DFT results

Compound & Symmetry & System & Functional & Remark & Result & experimental value \\
\hline
Zr5CTe3 & Pnma & - & GGA-PBEsol & - & density 6.01 g/cm³; energy above competing phases 105 meV/atom; states at Fermi level 0.75 per eV per atom & - \\
Mg6Se5S & C2/m & - & HSE & - & volume 19.9 Å³ per atom & - \\
K2Ag8MnAl5F28 & P2/m, monoclinic & - & r2SCAN+rVV10 & - & shear modulus 23 GPa; Young's modulus 60 GPa & - \\
Sm2MgGe2 & P4/mbm, tetragonal & - & r²SCAN & - & volume 23.6 Å³ per atom & - \\
Ba5Sc6O14 & Cmc2_1, orthorhombic & - & r²SCAN & - & shear modulus 17 GPa; Young's modulus 48 GPa & - \\
Hf2NbC3 & P-3m1, trigonal & - & r²SCAN & - & density 11.18 g/cm³; energy above competing phases 0 meV/atom; cohesive energy 7.95 eV/atom; states at Fermi level 0.25 per eV per atom & - \\
(11-22) Li2Rh3Sn surface & P-3m1, trigonal & - & r2SCAN+rVV10 & - & surface energy 1.86 J/m² & - \\
Ta (tantalum) & Pnma, orthorhombic & - & r²SCAN & - & mean surface energy of the equilibrium shape 2.65 J/m²; share of the equilibrium shape on its main form of face 21 %; flatness of the equilibrium shape 1; elongation of the equilibrium shape 1; sphericity of the equilibrium shape 0.96; formation energy of a 5 nm particle 0.411 eV per atom & Ta (Im-3m): mean surface energy 2.5 J/m² (solid at melting point) \\
VMo2S4 & C2/m, monoclinic & - & r²SCAN & - & bulk modulus 98 GPa & - \\
CuSiP2 & I-42d & - & r²SCAN & - & volume 17.7 Å³ per atom & - \\
CH3NH3TlGe2Br6 & R3, rhombohedral & - & r2SCAN+rVV10 & - & net magnetic moment 0.00 μB per atom & - \\
(010) PbSm2ZrO7 surface & P2/c, monoclinic & - & r²SCAN & - & surface energy 1.13 J/m² & - \\
Ni4Cu7Ga & P63 & - & r²SCAN & the magnetic order is undecided & largest atomic moment 0.40 μB; magnetisation 0.09 T; size of the spin polarisation at Fermi level 24 %; lead of parallel spins over the best other order -1 meV per magnetic atom & - \\
BaCu2Si2 & I4/mmm & - & r²SCAN & - & shear modulus 48 GPa; Young's modulus 121 GPa & - \\
(112) CoCu2Ga7 surface & P4/mnc, tetragonal & spin polarisation off & r²SCAN & - & surface energy 0.84 J/m² & - \\
Ga3CrO6 & P-4m2, tetragonal & - & r2SCAN+U & - & largest atomic moment 2.42 μB; magnetisation 0.00 T; lead of parallel spins over the best other order -9 meV per magnetic atom & - \\
CaLaTa4N8 & Amm2, orthorhombic & - & r²SCAN & - & calculated band gap 0.00 eV & - \\
alpha-chromium phosphate & - & - & r²SCAN & - & volume 11.8 Å³ per atom & volume 11.74 Å³/atom (diffraction) \\
Cu2SiO3 & P4_1, tetragonal & - & HSE & - & volume 17.9 Å³ per atom & - \\
W8Ir2PtC7 & P-6m2, hexagonal & - & r²SCAN & - & formation energy -0.16 eV per atom & - \\
MgZnO2 & I4_1/amd, tetragonal & - & r²SCAN & - & formation energy -2.27 eV per atom & - \\
LuTa2C3 & Immm, orthorhombic & - & r²SCAN & - & net magnetic moment 0.00 μB per atom & - \\
rock salt ytterbium monosulfide & - & - & r2SCAN+rVV10 & - & net magnetic moment 0.00 μB per atom & - \\
Nb2Te3SeI4 & P1, triclinic & - & r2SCAN+rVV10 & - & shear modulus 13 GPa; Young's modulus 33 GPa & - \\